{"formula": "AgCaSe3Y", "sg": "P21/m", "xc": "DFT (r2SCAN)", "maximum phonon frequency [cm-1]": 233, "maximum ω_LO(Γ) [cm-1]": 233, "first moment of the normalized phonon density of states [cm-1]": 127, "equivalent Debye temperature for the first phonon frequency moment [K]": 244, "widest gap in the phonon density of states [cm-1]": 0, "E_ZPE [meV/atom]": 23.7}
{"formula": "Ir3Mo", "sg": "P63/mmc", "xc": "DFT (r2SCAN)", "maximum phonon frequency [cm-1]": 256, "first moment of the normalized phonon density of states [cm-1]": 166, "equivalent Debye temperature for the first phonon frequency moment [K]": 318, "widest gap in the phonon density of states [cm-1]": 0, "E_ZPE [meV/atom]": 30.8, "specific heat capacity at constant volume c_V (T = 298 K) [kJ/(kg K)]": 0.140}
{"formula": "hcp Re", "sg": "P63/mmc", "observed": "Debye temperature = 415 K (hcp)", "xc": "DFT (r2SCAN)", "maximum phonon frequency [cm-1]": 205, "first moment of the normalized phonon density of states [cm-1]": 136, "equivalent Debye temperature for the first phonon frequency moment [K]": 262, "widest gap in the phonon density of states [cm-1]": 0, "E_ZPE [meV/atom]": 25.4, "specific heat capacity at constant volume c_V (T = 298 K) [kJ/(kg K)]": 0.129}
{"formula": "Mg2N2Zn", "sg": "C2/m", "xc": "DFT (r2SCAN)", "maximum phonon frequency [cm-1]": 731, "maximum ω_LO(Γ) [cm-1]": 731, "first moment of the normalized phonon density of states [cm-1]": 360, "equivalent Debye temperature for the first phonon frequency moment [K]": 690, "widest gap in the phonon density of states [cm-1]": 0, "E_ZPE [meV/atom]": 66.9}
{"formula": "MgSrTe2", "sg": "R-3m", "xc": "r²SCAN+rVV10", "maximum phonon frequency [cm-1]": 244, "maximum ω_LO(Γ) [cm-1]": 244, "first moment of the normalized phonon density of states [cm-1]": 113, "equivalent Debye temperature for the first phonon frequency moment [K]": 217, "widest gap in the phonon density of states [cm-1]": 0, "E_ZPE [meV/atom]": 21.1}
{"formula": "Bi2Sn2Te5", "sg": "P-3m1", "xc": "r²SCAN+rVV10", "remark": "may be too low, without LO-TO splitting", "maximum phonon frequency [cm-1]": 160}
{"formula": "B1 AsY", "xc": "DFT (r2SCAN)", "maximum phonon frequency [cm-1]": 216, "first moment of the normalized phonon density of states [cm-1]": 152, "equivalent Debye temperature for the first phonon frequency moment [K]": 292, "widest gap in the phonon density of states [cm-1]": 0, "E_ZPE [meV/atom]": 28.3, "specific heat capacity at constant volume c_V (T = 298 K) [kJ/(kg K)]": 0.290}
{"formula": "SrPdIn", "sg": "Pnma", "xc": "DFT (r2SCAN)", "maximum phonon frequency [cm-1]": 152, "first moment of the normalized phonon density of states [cm-1]": 99, "equivalent Debye temperature for the first phonon frequency moment [K]": 190, "widest gap in the phonon density of states [cm-1]": 0, "E_ZPE [meV/atom]": 18.4, "specific heat capacity at constant volume c_V (T = 298 K) [kJ/(kg K)]": 0.237}
{"formula": "B6HoO18ScSr6", "sg": "R-3", "xc": "DFT (r2SCAN)", "maximum phonon frequency [cm-1]": 1361, "maximum ω_LO(Γ) [cm-1]": 1355, "first moment of the normalized phonon density of states [cm-1]": 469, "equivalent Debye temperature for the first phonon frequency moment [K]": 900, "widest gap in the phonon density of states [cm-1]": 248, "E_ZPE [meV/atom]": 87.2}
{"formula": "F6NaRb2V", "sg": "R-3m", "xc": "r²SCAN+U", "maximum phonon frequency [cm-1]": 569, "maximum ω_LO(Γ) [cm-1]": 569, "first moment of the normalized phonon density of states [cm-1]": 225, "equivalent Debye temperature for the first phonon frequency moment [K]": 431, "widest gap in the phonon density of states [cm-1]": 64, "E_ZPE [meV/atom]": 41.8}
{"formula": "C2PdRb2", "sg": "P-3m1", "xc": "DFT (r2SCAN)", "maximum phonon frequency [cm-1]": 1863, "first moment of the normalized phonon density of states [cm-1]": 295, "equivalent Debye temperature for the first phonon frequency moment [K]": 566, "widest gap in the phonon density of states [cm-1]": 1267, "E_ZPE [meV/atom]": 54.8, "specific heat capacity at constant volume c_V (T = 298 K) [kJ/(kg K)]": 0.350}
{"formula": "w-AsB", "observed": "AsB (F-43m): Debye temperature = 668 K (single crystal, calorimetric, low-temperature heat capacity)", "xc": "DFT (r2SCAN)", "maximum phonon frequency [cm-1]": 727, "first moment of the normalized phonon density of states [cm-1]": 439, "equivalent Debye temperature for the first phonon frequency moment [K]": 843, "widest gap in the phonon density of states [cm-1]": 292, "E_ZPE [meV/atom]": 81.7, "specific heat capacity at constant volume c_V (T = 298 K) [kJ/(kg K)]": 0.397}
{"formula": "Na2MnP2O7", "sg": "P-1", "xc": "r²SCAN+U", "maximum phonon frequency [cm-1]": 1238, "maximum ω_LO(Γ) [cm-1]": 1238, "first moment of the normalized phonon density of states [cm-1]": 439, "equivalent Debye temperature for the first phonon frequency moment [K]": 842, "widest gap in the phonon density of states [cm-1]": 212, "E_ZPE [meV/atom]": 81.6}
{"formula": "ilmenite-type MgO3Ti", "observed": "Debye temperature = 687 K (from elastic constants, from the density and sound velocities measured by Liebermann)", "xc": "DFT (r2SCAN)", "maximum phonon frequency [cm-1]": 815, "maximum ω_LO(Γ) [cm-1]": 815, "first moment of the normalized phonon density of states [cm-1]": 404, "equivalent Debye temperature for the first phonon frequency moment [K]": 775, "widest gap in the phonon density of states [cm-1]": 0, "E_ZPE [meV/atom]": 75.1}
{"formula": "IrO6PdSr2", "sg": "C2/m", "xc": "DFT (r2SCAN)", "maximum phonon frequency [cm-1]": 727, "first moment of the normalized phonon density of states [cm-1]": 320, "equivalent Debye temperature for the first phonon frequency moment [K]": 614, "widest gap in the phonon density of states [cm-1]": 103, "E_ZPE [meV/atom]": 59.5, "specific heat capacity at constant volume c_V (T = 298 K) [kJ/(kg K)]": 0.349}
{"formula": "Cu2ZnGeTe3S", "sg": "Cm", "xc": "r²SCAN+rVV10", "remark": "may be too low, without LO-TO splitting", "maximum phonon frequency [cm-1]": 318}
{"formula": "perovskite CrHoO3", "xc": "r²SCAN+U", "maximum phonon frequency [cm-1]": 710, "first moment of the normalized phonon density of states [cm-1]": 366, "equivalent Debye temperature for the first phonon frequency moment [K]": 703, "widest gap in the phonon density of states [cm-1]": 83, "E_ZPE [meV/atom]": 68.1, "specific heat capacity at constant volume c_V (T = 298 K) [kJ/(kg K)]": 0.356}
{"formula": "GaO6TeY", "sg": "P-31c", "xc": "DFT (r2SCAN)", "maximum phonon frequency [cm-1]": 752, "maximum ω_LO(Γ) [cm-1]": 752, "first moment of the normalized phonon density of states [cm-1]": 388, "equivalent Debye temperature for the first phonon frequency moment [K]": 745, "widest gap in the phonon density of states [cm-1]": 9, "E_ZPE [meV/atom]": 72.2}
{"formula": "Cl9CsW3", "sg": "P-3", "xc": "r²SCAN+U+rVV10", "maximum phonon frequency [cm-1]": 339, "first moment of the normalized phonon density of states [cm-1]": 179, "equivalent Debye temperature for the first phonon frequency moment [K]": 344, "widest gap in the phonon density of states [cm-1]": 92, "E_ZPE [meV/atom]": 33.3, "specific heat capacity at constant volume c_V (T = 298 K) [kJ/(kg K)]": 0.299}
{"formula": "MgNTi3", "sg": "Pm-3m", "xc": "DFT (r2SCAN)", "maximum phonon frequency [cm-1]": 602, "first moment of the normalized phonon density of states [cm-1]": 292, "equivalent Debye temperature for the first phonon frequency moment [K]": 559, "widest gap in the phonon density of states [cm-1]": 167, "E_ZPE [meV/atom]": 54.2, "specific heat capacity at constant volume c_V (T = 298 K) [kJ/(kg K)]": 0.572}
{"formula": "GaInS3", "sg": "P61", "xc": "DFT (r2SCAN)", "maximum phonon frequency [cm-1]": 392, "maximum ω_LO(Γ) [cm-1]": 392, "first moment of the normalized phonon density of states [cm-1]": 211, "equivalent Debye temperature for the first phonon frequency moment [K]": 404, "widest gap in the phonon density of states [cm-1]": 11, "E_ZPE [meV/atom]": 39.2}
{"formula": "RbGdS2", "sg": "R-3m", "xc": "r²SCAN+rVV10", "maximum phonon frequency [cm-1]": 285, "maximum ω_LO(Γ) [cm-1]": 283, "first moment of the normalized phonon density of states [cm-1]": 156, "equivalent Debye temperature for the first phonon frequency moment [K]": 299, "widest gap in the phonon density of states [cm-1]": 29, "E_ZPE [meV/atom]": 28.9}
{"formula": "ordered SnSe0.25S0.75", "sg": "Pm", "xc": "r²SCAN+rVV10", "maximum phonon frequency [cm-1]": 293, "maximum ω_LO(Γ) [cm-1]": 293, "first moment of the normalized phonon density of states [cm-1]": 139, "equivalent Debye temperature for the first phonon frequency moment [K]": 266, "widest gap in the phonon density of states [cm-1]": 13, "E_ZPE [meV/atom]": 25.8}
{"formula": "Cs3MnF7", "sg": "P4/mbm", "xc": "r²SCAN+U", "maximum phonon frequency [cm-1]": 661, "maximum ω_LO(Γ) [cm-1]": 654, "first moment of the normalized phonon density of states [cm-1]": 225, "equivalent Debye temperature for the first phonon frequency moment [K]": 431, "widest gap in the phonon density of states [cm-1]": 159, "E_ZPE [meV/atom]": 41.8}
{"formula": "Ag2CdGeSe3Te", "sg": "Cm", "xc": "r²SCAN+rVV10", "remark": "may be too low, without LO-TO splitting", "maximum phonon frequency [cm-1]": 275}
{"formula": "ordered Sr0.5Ca1.5Ge", "sg": "Pmc21", "xc": "DFT (r2SCAN)", "maximum phonon frequency [cm-1]": 228, "maximum ω_LO(Γ) [cm-1]": 225, "first moment of the normalized phonon density of states [cm-1]": 135, "equivalent Debye temperature for the first phonon frequency moment [K]": 258, "widest gap in the phonon density of states [cm-1]": 0, "E_ZPE [meV/atom]": 25.0}
{"formula": "CCl18Cs2Lu7", "sg": "R-3", "xc": "r²SCAN+rVV10", "remark": "has imaginary modes; may be too low, without LO-TO splitting", "maximum phonon frequency [cm-1]": 455}
{"formula": "Ba4LaRu3O12", "sg": "C2/m", "xc": "DFT (r2SCAN)", "maximum phonon frequency [cm-1]": 773, "first moment of the normalized phonon density of states [cm-1]": 284, "equivalent Debye temperature for the first phonon frequency moment [K]": 546, "widest gap in the phonon density of states [cm-1]": 28, "E_ZPE [meV/atom]": 52.9, "specific heat capacity at constant volume c_V (T = 298 K) [kJ/(kg K)]": 0.349}
{"formula": "Cl6HfNi", "sg": "P-31c", "xc": "r²SCAN+U+rVV10", "maximum phonon frequency [cm-1]": 337, "first moment of the normalized phonon density of states [cm-1]": 180, "equivalent Debye temperature for the first phonon frequency moment [K]": 345, "widest gap in the phonon density of states [cm-1]": 29, "E_ZPE [meV/atom]": 33.5, "specific heat capacity at constant volume c_V (T = 298 K) [kJ/(kg K)]": 0.411}
{"formula": "PbC4NH5S2", "sg": "P-1", "xc": "r²SCAN+rVV10", "maximum phonon frequency [cm-1]": 3477, "maximum ω_LO(Γ) [cm-1]": 3477, "first moment of the normalized phonon density of states [cm-1]": 998, "equivalent Debye temperature for the first phonon frequency moment [K]": 1915, "widest gap in the phonon density of states [cm-1]": 1371, "E_ZPE [meV/atom]": 185.7}
{"formula": "Ca2Nb3O8", "sg": "C2/m", "xc": "DFT (r2SCAN)", "remark": "has imaginary modes; may be too low, without LO-TO splitting", "maximum phonon frequency [cm-1]": 746}
{"formula": "Ba3IrO6Zn", "sg": "C2/c", "xc": "DFT (r2SCAN)", "remark": "may be too low, without LO-TO splitting", "maximum phonon frequency [cm-1]": 622}